1. Fe9Co2Ni in P4/mmm: HSE06 formation energy -0.20 eV per atom
2. Ni2MnFe in Pmmm: PBEsol (remark: doubtful) density of states within about 0.4 eV of the Fermi level 0.921 states/eV per atom, spin polarisation near the Fermi level -5.09 %, largest spin moment on one atom 2.759 μB
3. Rh3NiCu2 in P4mm: r2SCAN density 10.89 g/cm³, mean distance to the nearest neighbour 2.542 Å, lattice constant a 2.673 Å, lattice constant c 10.55 Å, mean distance from the Rh site to its 12 nearest neighbours 2.631 Å
4. Sc3CP in Cmcm, no. 63: PBEsol calculated band gap 0.00 eV
5. Cu3Au-type Ni3Pt, ε_biax = +1% in the (111) plane: MEAM (force field) energy relative to the unstrained cell 2.795 meV/atom, mean in-plane stress, positive in tension 3.643 GPa
6. CrPt12Zn3 in P4/mmm, -1.5% biaxial strain in the (001) plane: HSE06 net magnetic moment 0.16 μB per atom
7. lutetium tantalate in Cmc21, no. 36: r2SCAN bulk modulus 120 GPa
8. Au4Y4SiGe3 in Cm, no. 8, ε_biax = -1.2% in the (010) plane: HSE06 calculated band gap 0.00 eV
9. C2H6Cl5TaTe in Cmc21, no. 36, pressurized to 4 GPa: r2SCAN+D3(BJ) calculated band gap 1.84 eV
10. CuV2O6 in P-1, -2.4% biaxial strain in the (001) plane: rMS-RPBEl net magnetic moment 0.11 μB per atom
11. Sr3RuFe2O9 in P-3m1, +1% biaxial strain in the (11-20) plane, other dimensions held: r2SCAN density of states within about 0.4 eV of the Fermi level 0.183 states/eV per atom, spin polarisation near the Fermi level 18.00 %, largest spin moment on one atom 3.673 μB, energy relative to the unstrained cell 2.002 meV/atom, mean in-plane stress, positive in tension 3.315 GPa
12. N3Cl in Cmc21, at 2 GPa: r2SCAN hole mass (harmonic mean over directions) 5.956 m_e
13. AlVNb2O8 in Cm, spins alternating (010) planes: HSE06 calculated band gap 2.73 eV
14. SrMg3SnN4 (strontium magnesium tin nitride) in Cm, no. 8: WC (remark: doubtful) hole mass (harmonic mean over directions) 1.119 m_e
15. Co2PtNi2Al5 in I4mm: MACE-MPA-0 (machine-learned potential) formation energy -0.68 eV per atom
16. Na2SrSe2 in P-3m1, +2% biaxial strain in the (11-20) plane: r2SCAN0 calculated smallest direct gap 4.204 eV
17. W2CoPtNi2 in P4mm: PBEsol transverse speed of sound in a polycrystal 2.584 km/s, elastic Debye temperature 368.0 K
18. Au2Pt4Se3S3 in P3m1, no. 156: LDA calculated band gap 0.00 eV
19. alpha-quartz germanium dioxide: ωB97X calculated band gap 10.55 eV [observed: band gap 6.6 eV (hexagonal, quartz type)]
20. PtNO2F6 in Cmmm, no. 65, pressurized to 8 GPa: LDA density of states within about 0.2 eV of the Fermi level 0.784 states/eV per atom, largest spin moment on one atom 0.001 μB
21. perovskite strontium molybdate(IV) in Pm-3m, no. 221: HSE06 formation energy -2.35 eV per atom [observed: formation enthalpy -306 kcal/mol (298 K)]
22. intermetallic Ti2TaCu3 in Cmmm, no. 65: r2SCAN density 9.058 g/cm³, mean distance to the nearest neighbour 2.706 Å, lattice constant a 3.854 Å, lattice constant b 11.61 Å, lattice constant c 3.831 Å, mean distance from the Cu site to its 12 nearest neighbours 2.723 Å
23. intermetallic Y2LuHf3Ir6 in Immm, no. 71: rVV10+SOC calculated band gap 0.00 eV
24. intermetallic Mg5Cd in Amm2, no. 38, using the Mg5In cell parameters: PET-OMAD-S (machine-learned potential) shear modulus (Hill average) 17.31 GPa, Young's modulus (Hill average) 44.45 GPa, Poisson's ratio (Hill average) 0.284, longitudinal speed of sound in a polycrystal 4.450 km/s, transverse speed of sound in a polycrystal 2.443 km/s, elastic Debye temperature 288.0 K
25. NbCdI4 (niobium cadmium iodide) in C2/m, no. 12, [001], [010] shear strain component = +2.25%: rev-vdW-DF2 density of states within about 0.2 eV of the Fermi level 0.711 states/eV per atom, energy relative to the unstrained cell 0.913 meV/atom, shear stress 0.387 GPa
26. intermetallic Fe2Ni9Sn in P4/mmm, no. 123: rVV10 orbital moment of the most magnetic element 0.066 μB, Poisson's ratio (Hill average) 0.304, longitudinal speed of sound in a polycrystal 5.673 km/s, transverse speed of sound in a polycrystal 3.008 km/s, elastic Debye temperature 437.7 K
27. Cu4Sb4Se3STe4 in Pm, no. 6, -3% (001) biaxial strain, out-of-plane dimension fixed: MACE-MPA-0+D3(BJ) (machine-learned potential) energy relative to the unstrained cell 14.81 meV/atom, mean in-plane stress, positive in tension -3.447 GPa
28. intermetallic Ni2AgCu2Al5 in C2/m, no. 12, ε_biax = -2.4% in the (010) plane: r2SCAN calculated band gap 0.00 eV
29. InSH in Pm, no. 6, +2% [001] uniaxial strain, lateral dimensions fixed: TPSSh calculated band gap 2.31 eV
30. Mn16SnGe (manganese tin germanide) in C2/m, no. 12, uniaxial strain ε = +2.4% along [010]: HSE06 energy relative to the unstrained cell 4.125 meV/atom, uniaxial stress, positive in tension 3.817 GPa
31. NaCuSe (sodium copper selenide) in Cmme, no. 67, ε_biax = +2% in the (001) plane: r2SCAN (remark: doubtful: it relaxed to a cell whose proportions differ from the given one's by over 8%) volume 24.7 Å³ per atom [observed: unstrained NaCuSe (P4/nmm): volume 19.11 Å³/atom (diffraction)]
32. intermetallic TiWMo2Co12 in P-6m2, no. 187: SCAN+rVV10 (remark: doubtful: it includes the strain energy of another functional's geometry) formation energy 0.01 eV per atom